Calculated properties

HfIrGe(100) (Pnma) was studied in r²SCAN, where its work function Φ equals 3.21 eV.

Within r²SCAN, Sc2InN(10-12) (P63/mmc) is found to have a work function Φ of 3.22 eV.

Within r2SCAN+rVV10, YNiSb(100) (F-43m) (nonmagnetic calculation) is found to have a work function Φ of 3.40 eV.

Within r2SCAN+rVV10, Bi3TeSe6(10-2) (P21/m) is found to have a work function Φ of 4.66 eV.

TaNiB(170) (Cmcm) (nonmagnetic calculation) was studied in r²SCAN, where its work function Φ equals 4.68 eV.

Y2GaSe(10-10) (P63/mmc) was studied in r2SCAN+rVV10, where its work function Φ equals 2.66 eV.

Within r²SCAN, the (011) surface of TiSn2 (Fddd) is found to have a work function Φ of 3.99 eV.

Within r²SCAN, the (331) surface of LiIn (Fd-3m) is found to have a work function Φ of 3.74 eV.

ThC2(110) (I4/mmm) was studied in r2SCAN+rVV10, where its work function Φ equals 2.12 eV. When ThC2 (C2/c) is measured, the work function is 3.5 eV (thermionic).

Within PBEsol, ScTi9N9(103) (P-1) is found to have a work function Φ of 2.91 eV.

RuSb(011) (Pnma) was studied in PBEsol, where its work function Φ equals 4.71 eV.

Within r²SCAN, Cu2GaTe3(130) (Imm2) is found to have a work function Φ of 5.21 eV.

Within r²SCAN, Mg2Rh3Si(110) (Cmmm) is found to have a work function Φ of 3.81 eV.

Zr4Zn2O(31-1) (C2/m) was studied in r²SCAN, where its work function Φ equals 3.82 eV.

Within r²SCAN, PdAu(213) (I41/amd) is found to have a work function Φ of 5.26 eV.

Within r²SCAN, the (112) surface of Ru3AuAl4 (Pmmm) is found to have a work function Φ of 4.80 eV.

Within r²SCAN, L12 Pt3Zn(221) (Pm-3m) is found to have a work function Φ of 5.05 eV.

Pt2Sn(111) (I4/mmm) was studied in r²SCAN, where its work function Φ equals 4.65 eV.

BaRuGa3(310) (Pm-3m) was studied in r²SCAN, where its work function Φ equals 3.55 eV.

Within r²SCAN, β-MgAgSb(111) (P4/nmm) is found to have a work function Φ of 4.40 eV.

Fe2Pt5(010) (C2/c) was studied in r²SCAN, where its work function Φ equals 5.18 eV.

The (0001) surface of Eu2Y (P63/mmc) was studied in r2SCAN+rVV10, where its work function Φ equals 3.08 eV.

Within r²SCAN, NiAuSn2(11-20) (P-3m1) (nonmagnetic calculation) is found to have a work function Φ of 4.64 eV.

spinel LiTi2O4(100) was studied in r²SCAN, where its work function Φ equals 2.58 eV.

Within r²SCAN, the (101) surface of Ni5SiB (P4/nbm) (no spin) is found to have a work function Φ of 4.95 eV.

In2Te5(010) (Cmcm) was studied in r2SCAN+rVV10, where its work function Φ equals 5.30 eV.

Within r²SCAN, CoSn2(112) (C2/m) is found to have a work function Φ of 4.20 eV.

Within r²SCAN, CaAgZn(20-1) (C2/m) is found to have a work function Φ of 2.88 eV.

Within r²SCAN, La2Zn3Ga5(101) (Ibam) is found to have a work function Φ of 3.80 eV.

Within r²SCAN, Ba3Sn2(001) (P4/mbm) is found to have a work function Φ of 2.32 eV.

Cu2CoO4(310) (Fd-3m) was studied in r2SCAN+U+rVV10, where its work function Φ equals 6.32 eV.

Within r2SCAN+D4, hcp Tb(0001) is found to have a work function Φ of 3.29 eV. Measurements on Tb (P63/mmc) find a work function of 3 eV (quoted in a compiled table of the elements' work functions).